Simulation summary

PtPdSe2S2 (space group P21/c), (001) in-plane biaxial strain of +0.8%; GGA-PBEsol; mean atomic volume 21 Å³ per atom
Rb2Mn2O3F2 (space group C2/m); PBE+U; mean atomic volume 20 Å³ per atom
SrIn2TiO6 (space group R32); AM05; mean atomic volume 13 Å³ per atom
PtPdSi2 (space group Pmn21), -2% uniaxial strain along [100]; PET-MAD-S 1.6 (machine-learned potential); mean atomic volume 15 Å³ per atom
Ge3Si (space group P-6m2), uniaxially strained by -1% along [0001]; LDA; mean atomic volume 21 Å³ per atom
InAlO3 (space group P63/mmc), under an applied pressure of 3 GPa; PBE+D3; mean atomic volume 11 Å³ per atom
Co3PtGeSi3 (space group R3), +2.4% biaxial strain in the (0001) plane; PET-MAD-S 1.6 (machine-learned potential); mean atomic volume 12 Å³ per atom
HfWO5 (space group Pmn21), +0.5% biaxial strain in the (010) plane; PET-MAD-S 1.6 (machine-learned potential); mean atomic volume 14 Å³ per atom
LiAs (space group P212121), under an applied pressure of 3 GPa; PET-OMAD-S (machine-learned potential); mean atomic volume 16 Å³ per atom [expt.: LiAs (P21/c) at ambient pressure: volume = 18.01 Å³/atom (diffraction)]
Zr2S3Te (space group P3m1), -1.5% biaxial strain in the (0001) plane; PBE+D3(BJ); mean atomic volume 23 Å³ per atom
Y3Pd4 (space group R-3), under an applied pressure of 1 GPa; MEAM (force field); mean atomic volume 20 Å³ per atom
TaNb2N3 (space group P-6m2); PET-OMat-S (machine-learned potential); mean atomic volume 11 Å³ per atom
LaPbGe (space group P-6m2); GGA-PBE; mean atomic volume 29 Å³ per atom
Ag3Al5 (space group Amm2), uniaxially strained by +2.25% along [001]; PET-OMat-S (machine-learned potential); mean atomic volume 17 Å³ per atom
NaSr2NbS6 (space group Fm-3m); GGA-PBEsol; mean atomic volume 23 Å³ per atom
WMoS4 (space group P-6m2); GFN1-xTB (tight binding) (remark: doubtful: it relaxed to a cell whose proportions differ from the given one's by over 8%); mean atomic volume 17 Å³ per atom